Q: What does r2SCAN give for tetragonal Pd-Cu-Be compound PdCuBe$_2$ (P4/mmm)?
A: The volume is 10.4 Å³ per atom.

Q: What does r2SCAN give for hexagonal terbium manganese gallium germanide TbMn$_6$GaGe$_5$ (P-6m2)?
A: The volume is 15.3 Å³ per atom.

Q: What does r2SCAN+rVV10 give for K3BAs2 (C2/c)?
A: The volume is 30.3 Å³ per atom.

Q: What does r2SCAN+U give for monoclinic Ba$_3$VSiO$_7$ (P2$_1$)?
A: The volume is 17.0 Å³ per atom.

Q: What does HSEsol give for monoclinic rubidium barium bromide RbBa$_2$Br$_5$ (P2$_1$/c)?
A: The volume is 35.6 Å³ per atom.

Q: What does r2SCAN give for tetragonal Sc-Zr-Ru-Al compound Sc$_3$Zr$_2$Ru$_2$Al$_3$ (I4/mmm)?
A: The volume is 18.4 Å³ per atom.

Task: estimate the r2SCAN result for cubic Zr-Fe-Al compound ZrFe$_4$Al (F-43m).
Answer: volume 13.6 Å³ per atom

Q: What does r2SCAN+D4 give for trigonal GeAsS (P-3m1)?
A: The volume is 23.1 Å³ per atom.

Q: What does HSEsol give for tetragonal sodium copper selenide NaCuSe (P4/nmm)?
A: The volume is 18.4 Å³ per atom.
In experiments on it, the volume is 19.11 Å³/atom (diffraction).

Task: estimate the r2SCAN+rVV10 result for orthorhombic barium manganese oxide BaMn$_2$O$_3$ (Immm).
Answer: volume 13.8 Å³ per atom
When BaMn2O3 (Immm) is measured, the volume is 14.23 Å³/atom (diffraction).

Task: estimate the r2SCAN+U result for hexagonal NaFeBO$_3$ (P6$_3$/m).
Answer: volume 11.7 Å³ per atom

Q: What does r2SCAN give for orthorhombic chromium cobalt phosphide CrCoP (Pnma)?
A: The volume is 11.5 Å³ per atom.

Q: What does r2SCAN give for monoclinic MoSiO$_4$ (C2/m)?
A: The volume is 10.5 Å³ per atom.

Task: estimate the r2SCAN+rVV10 result for tetragonal rubidium chromium bromide Rb$_2$CrBr$_4$ (P4/mmm).
Answer: volume 36.7 Å³ per atom

Q: What does r2SCANh give for LiZnP (F-43m)?
A: The volume is 15.5 Å³ per atom.
In the lab, it shows a volume of 16.08 Å³/atom (diffraction).

Q: What does r2SCAN+U give for orthorhombic strontium nickel oxide Sr$_2$Ni$_2$O$_5$ (Amm2)?
A: The volume is 13.1 Å³ per atom.

Q: What does HSE06+D3 give for rhombohedral cadmium bromide (R-3m)?
A: The volume is 32.7 Å³ per atom.

Q: What does r2SCAN+rVV10 give for tetragonal V$_2$O$_2$F (I4/mmm)?
A: The volume is 10.4 Å³ per atom.

Q: What does PBE give for CsCl-type YIr?
A: The volume is 20.2 Å³ per atom.
In experiments on it, the volume is 19.65 Å³/atom (diffraction).

Q: What does PBE give for hexagonal nickel aluminum silicide Ni$_6$AlSi$_2$ (P-62m)?
A: The volume is 11.3 Å³ per atom.

Task: estimate the r2SCAN+rVV10 result for monoclinic cesium lead antimonide CsPbSb (C2/m).
Answer: volume 41.5 Å³ per atom

Q: What does PBE give for scheelite-type silver pertechnetate?
A: The volume is 14.6 Å³ per atom.
Experimentally, it has a volume of 13.84 Å³/atom (100 K, diffraction).

Q: What does r2SCAN+U give for triclinic manganese niobium oxide MnNbO$_3$ (P-1)?
A: The volume is 11.8 Å³ per atom.

Q: What does PBE give for monoclinic cesium strontium vanadium iodide Cs$_2$SrVI$_6$ (P2$_1$/c)?
A: The volume is 44.9 Å³ per atom.

Task: estimate the r2SCAN result for tetragonal molybdenum nickel boride.
Answer: volume 10.3 Å³ per atom
Experiment gives Mo2NiB2 (Immm) a volume of 10.23 Å³/atom (diffraction).

Task: estimate the r2SCAN+U result for LiMnF4 (R3).
Answer: volume 11.2 Å³ per atom

Q: What does r2SCAN give for cubic double perovskite Ba$_2$LuOsO$_6$?
A: The volume is 14.3 Å³ per atom.

Q: What does PBEsol give for IrO2 (P42/mnm)?
A: The volume is 10.5 Å³ per atom.
Measurements on it find a volume of 10.68 Å³/atom (diffraction).

Task: estimate the r2SCAN+U result for Cu2FeF9 (P-3m1).
Answer: volume 13.3 Å³ per atom

Q: What does r2SCAN+rVV10 give for Cs2KMgCl5 (Pmm2)?
A: The volume is 31.6 Å³ per atom.

Task: estimate the r2SCAN result for Cs2TlAlF6 (Fm-3m).
Answer: volume 18.5 Å³ per atom

Task: estimate the r2SCAN result for orthorhombic platinum cobalt silicide Pt$_2$CoSi (Fmmm).
Answer: volume 13.4 Å³ per atom